First-principles data

orthorhombic Sn4Pt (space group No. 68), -2% biaxial strain in the (001) plane / DFT (PBEsol) / calculated band gap: 0.0 eV [expt.: unstrained Sn4Pt (orthorhombic Sn4Pt type, Ccce): band gap 0 eV (metallic, no gap)]
CsCl-type MoTa, +1.5% biaxial strain in the (111) plane / SevenNet-l3i5 (machine-learned potential) / lowest optical phonon at the zone centre (negative if imaginary): 147.4 cm⁻¹
hexagonal-diamond germanium, -1% biaxial strain in the (0001) plane / DFT (PBE) / strain normal to the (0001) plane: 0.273 %
rhombohedral GeSi4C5 (space group No. 160) / DFT (PBE) / formation energy: -0.1 eV per atom